At the DFT (PBE) level, Sn3CuNi (P3m1, #156) shows an enthalpy of formation of 0.02 eV/atom.
According to DFT-LDA, h-BN (-3% uniaxial deformation along [1-100], cell otherwise fixed) (remark: doubtful: the cell may not be fully relaxed) has a calculated lowest direct bandgap of 3.526 eV. Measurements on BN (hexagonal layered, P63/mmc) find a smallest direct gap of 6.36 eV (film, 300 K, photocurrent excitation spectroscopy).